First-principles data

compound, case, functional, remark, result, experiment
gallium mononitride (GaN), "(10-10)-oriented surface, slab thickness = 5.5 Å", LDA, -, electron affinity 4.18 eV, "electron affinity 4.06 eV ((10-10) face, scanning tunnelling spectroscopy in vacuum)"
rhombohedral vanadium trioxide, -, PBE, doubtful, density of states within about 0.2 eV of the Fermi level 0.257 states/eV per atom; spin polarisation near the Fermi level 33.18 %, -